When wurtz-stannite GaCd2AgSe4 is calculated with r2SCAN+D4, the theoretical direct gap Eg,dir is 1.020 eV. As measured, GaCd2AgSe4 (Pmn21) has a band gap of 1.7 eV (293 K, optical absorption edge).
When Sc2GeSb2Te7 in P-3m1 (+1% biaxial strain in the (0001) plane) is calculated with B3PW91, the theoretical direct gap Eg,dir is 1.391 eV.
When ZnHgCd2Te4 in P3m1 is calculated with HSE06, the theoretical direct gap Eg,dir is 1.069 eV.
When Zn4S2SeTe in Cm is calculated with HSE06, the theoretical direct gap Eg,dir is 2.022 eV.